BiSb3Te6, 2D sheet | PET-OMAD-S (machine-learned potential) | E_form: -0.1 eV/atom
Zr5CuSn3 (P63/mcm) | DFT-PBE | a-axis lattice constant: 8.672 Å | unit-cell edge length c: 5.889 Å [experimental value: a = 8.6, c = 5.868 Å (X-ray diffraction)]